DFT results

LDA predicts that a neutral N monovacancy (V_N) (site 2 of 6) in InGaN2 in P3m1, No. 156 (36-atom cell) has a calculated largest energy gap near the Fermi level of 0.467 eV and a calculated electronic gap between occupied and empty levels of 0.000 eV. In the lab, In0.5Ga0.5N (alloy, wurtzite, P63mc) shows a band gap of 1.75 eV (film, 295 K, optical absorption).

r2SCAN gives a (11-20) film of GeTe (about 10 Å thick) an electron affinity χ of 4.18 eV.